## Pb$_2$TiSnO$_6$ in I4mm, +2% uniaxial strain along [100]
revPBE results
calculated smallest direct gap: 2.605 eV

## 2H-SnS2 in P-3m1
PET-MAD-S 1.6+D3(BJ) (machine-learned potential) results
bulk modulus: 40 GPa
experiment: bulk modulus 29 GPa (berndtite, single crystal, isothermal, linear P-V fit to 5 GPa, static compression)

## Mg$_2$HgSeTe$_2$ in I$\bar{4}$m2, +2.4% biaxial strain in the (001) plane
PBEsol results
lattice constant a: 4.613 Å
lattice constant c: 17.69 Å
density: 5.147 g/cm³
mean distance to the nearest neighbour: 2.708 Å
shortest distance from Hg to its first shell of neighbours: 2.821 Å
longest distance from Hg to its first shell of neighbours: 2.821 Å

## tetragonal Bi$_2$Pd, +1.2% biaxial strain in the (001) plane
LDA results
density of states within about 0.2 eV of the Fermi level: 0.395 states/eV per atom
mean Fermi velocity: 8.765 10⁵ m/s
energy relative to the unstrained cell: 2.195 meV/atom
mean in-plane stress, positive in tension: 1.378 GPa

## Na$_2$SnPbI$_6$ in P4/m
PET-OMAD-S (machine-learned potential) results
lowest optical phonon at the zone centre (negative if imaginary): -52.88 cm⁻¹

## MnFePtNi$_5$ in Pmmm
PBEsol results
energy of formation: -0.1 eV per atom

## Ga4Al4P7As in P3m1, -1% uniaxial strain along [0001]
PBEsol results
remark: doubtful
mean electron mass: 0.33 electron masses

## CaPbHf$_2$O$_6$ in P4/mmm
PW91 results
remark: doubtful
hole mass (harmonic mean over directions): 1.883 m_e

## Al$_2$B$_2$N$_3$P in Pmm2
rev-vdW-DF2 results
energy of formation: -0.5 eV per atom

## In$_3$Al$_3$N$_2$As$_4$ in P3m1, at 0.5 GPa
PBEsol results
density of states within about 0.4 eV of the Fermi level: 0.117 states/eV per atom

## ordered Sn$_{0.5}$Si$_{0.5}$C in P3m1, on the lattice of PbSiC2
PBEsol results
elastic constant C13: 25.06 GPa
elastic constant C33: 328.0 GPa
elastic constant C44: 90.25 GPa

## PdTe2 in Pa-3, at 1 GPa
PBEsol results
lattice constant a: 6.552 Å
density: 8.539 g/cm³
mean distance to the nearest neighbour: 2.706 Å
shortest distance from Pd to another atom: 2.706 Å
experiment: PdTe2 (Cd(OH)2 (C6) type, P-3m1) at ambient pressure: density 8.33 g/cm³ (single crystal, pycnometry)

## MgCd3Hg3Te7 in R3m, +1% biaxial strain in the (0001) plane
PET-OMat-S (machine-learned potential) results
volume: 37 Å³ per atom

## HfSTe, sheet, +2.25% biaxial strain in its plane
PBEsol results
remark: doubtful
ionization potential: 5.6 eV

## hcp Re in P63/mmc
PBE results
remark: without LO-TO splitting
top optical phonon: 112 cm⁻¹

## NbWS$_4$, sheet
PBE results
work function: 5.9 eV

## CsLuC$_2$O$_6$ in C2/c
PBE+D3(BJ) results
mean electron mass: 1.06 electron masses

## NiCo$_2$Te$_4$ in Fd$\bar{3}$m
PBEsol results
lowest optical phonon at the zone centre (negative if imaginary): 87.66 cm⁻¹

## TaMoS$_4$, sheet, +3% biaxial strain in its plane
PBEsol results
work function: 6.1 eV

## Ge6SSe3Te2 in Pm
PET-OMAD-S (machine-learned potential) results
shear modulus (Hill average): 24.15 GPa
Young's modulus (Hill average): 60.88 GPa
Poisson's ratio (Hill average): 0.261
longitudinal speed of sound in a polycrystal: 3.590 km/s
transverse speed of sound in a polycrystal: 2.042 km/s
elastic Debye temperature: 237.8 K

## Li$_2$Zn$_4$PtNi in R$\bar{3}$m
PET-OMat-S (machine-learned potential) results
bulk modulus: 95 GPa

## SrMgF4 in Cmc21
PBE results
volume: 14 Å³ per atom
experiment: SrMgF4 (P21): volume 13.31 Å³/atom (298 K, diffraction)

## LiAgCSe$_3$ in Cc
PBE+D3(BJ) results
hole mass (harmonic mean over directions): 0.786 m_e

## MoSSe, sheet
HSE06 results
calculated smallest direct gap: 1.982 eV